formula & space group & system & method & remark & result & expt. \\
\hline
La$_2$Au & Pnma & - & r2SCAN & - & magnetic moment per atom 0.00 μ_B/atom & - \\
ilmenite-type CaSnO$_3$ & - & temperature: 300, mass of: Ca, mass: 87.6 & Boltzmann equation in the hybrid HSE06, with Ca's mass set to 87.6 & - & orientationally averaged κ$_{ph}$ at room temperature from the BTE with HSE06 force constants and an artificial mass for one element 10.72 W m-1 K-1; maximum directional κ$_{lat}$ at room temperature from the phonon BTE with HSE06 force constants and an artificial mass for one element 11.63 W m-1 K-1; lattice thermal conductivity along the least conductive direction at room temperature (BTE, HSE06, atomic mass of one element changed) 8.92 W m-1 K-1; phonon thermal conductivity anisotropy (highest/lowest direction) at room temperature from the Boltzmann equation in HSE06, with mass substitution on one element 1.30; average κ$_L$ without isotope scattering at room temperature (HSE06 BTE, one element's mass modified) 10.90 W m-1 K-1; phonon ⟨Γ/ω⟩ at room temperature (HSE06, BTE, modified mass for one element) 1.53 % & - \\
Cu$_2$HgSiTe$_3$S & Cm & - & HSE06 & - & magnetic moment per atom 0.00 μ_B/atom & - \\
La2SeS2 & P-3m1 & (0001) surface & r2SCAN+rVV10 & - & surface formation energy 0.58 J/m² & - \\
Ho2CCl2 & P-3m1 & - & HSE06 & 4f levels left out & computed E$_g$ (direct) 1.62 eV & - \\
breyite (CaSiO3) & P-1 & - & r2SCAN+rVV10 & - & average volume per atom 12.3 Å^3/atom & volume = 12.18 Å³/atom (diffraction) \\
LiBa2In7 & P-4m2 & (100) surface & r2SCAN+rVV10 & - & surface formation energy 0.79 J/m² & - \\
HgIn$_4$Te$_3$(1 1 1) slab & P2/c & - & r2SCAN+rVV10 & - & E$_{vac}$ − E$_F$ 4.30 eV & - \\
dolomite-type MgSn(BO$_3$)$_2$ & - & - & AMSET without the carriers' screening of phonons (r2SCAN's bands fitted to HSE06's, with spin-orbit coupling) & - & fraction of electron scattering due to polar phonons in the pure crystal at 900 K 97 %; n-type power factor anisotropy at 900 K (AMSET, best-axis peak over worst-axis value at the same doping) 6.5; peak n-type thermoelectric power factor S²σ at 900 K along the most favorable axis, from AMSET 2.8 μW/(cm K²); electrical conductivity σ calculated with AMSET for 10¹⁹ cm⁻³ electron doping at 900 K 5 S/cm; electron drift mobility μ computed using AMSET at a carrier density of 10¹⁹ cm⁻³ and 900 K 3 cm²/Vs & - \\
La$_4$Bi$_3$Te & I4/mmm & - & r2SCAN+rVV10 & - & magnetic moment per atom 0.00 μ_B/atom & - \\
UAl & Cmcm & element: Al & r2SCAN & - & average screening contribution to the Al 2p3/2 shift 0.06 eV & - \\
CdSnSbP & I2$_1$2$_1$2$_1$ & - & r2SCAN & - & magnetic moment per atom 0.00 μ_B/atom & - \\
Si & - & - & r2SCAN & - & aa component of the lattice thermal conductivity tensor at room temperature (BTE with r2SCAN force constants) 159.73 W m-1 K-1; lattice thermal cond. κ$_{latt}$ ∥ b (T = 300 K, r2SCAN, Boltzmann eq.) 159.73 W m-1 K-1; c-axis κ$_{lat}$ at room temperature from first-principles Boltzmann transport (r²SCAN) 159.73 W m-1 K-1; r2SCAN BTE mean free path Λ$_{50}$ at 50% thermal conductivity accumulation at room temperature 446.2 nm; lattice contribution to the thermal conductivity at room temperature (directional average, single isotope per element, r2SCAN + BTE) 169.50 W m-1 K-1; four-phonon (4ph) share of scattering among the phonons responsible for heat transport at room temperature from the Peierls–Boltzmann equation in r2SCAN 7.1 % & thermal conductivity = 1.5 W/(cm K) (diamond), thermal conductivity = 157 W/(m K) (intrinsic, pure) \\
AsSe$_2$ & C2 & - & an optimally tuned hybrid (PBE-based, with a spin-orbit correction) & - & computed smallest vertical gap minus fundamental gap at the optimally tuned hybrid level 0.23 eV & - \\
GaAs & - & - & r2SCAN & - & ρ$_{calc}$ 5.28 g/cc; energy relative to the most stable decomposition products -454 meV atom⁻¹; cohesive energy 3.31 eV atom⁻¹ & density = 5.32 g/cm³ (semi-insulating), cohesive energy = 155.5 kcal/mol (atomization energy per formula unit) \\
Th$_2$CN & R$\bar{3}$m & - & r2SCAN & - & E$_f$ -1.10 eV atom⁻¹ & - \\